First-principles data

Formula  Space group  System  Method  Atomic volume [Å^3/atom]  experiment
Ca3Ga3Si2SbO14  P321  (0001) biaxial strain, ε = -1.5%  DFT-PBEsol  12  -
AlB5N6  P3m1  -  GFN1-xTB (tight binding)  7  -
kesterite-type CZGeSe  -  -  SG4  21  Cu2ZnGeSe4 (I-42m): volume = 21.73 Å³/atom (diffraction)
Ta4WTe10  R3m  -  rVV10  28  -
zinc-blende magnesium telluride  -  uniaxial strain ∥ [111]: -3%  DFT-HSE06  33  unstrained MgTe (P63mc): volume = 32.42 Å³/atom (diffraction)
Be3HgS4  P-43m  -  DFT-r2SCAN  17  -
ordered TiSi0.75Ge0.25  P2/m  uniaxial strain ∥ [100]: +4.5%  PET-OMAD-S (machine-learned potential)  15  -
LiYbAu2P2  P-3m1  -  DFT (LDA)  17  -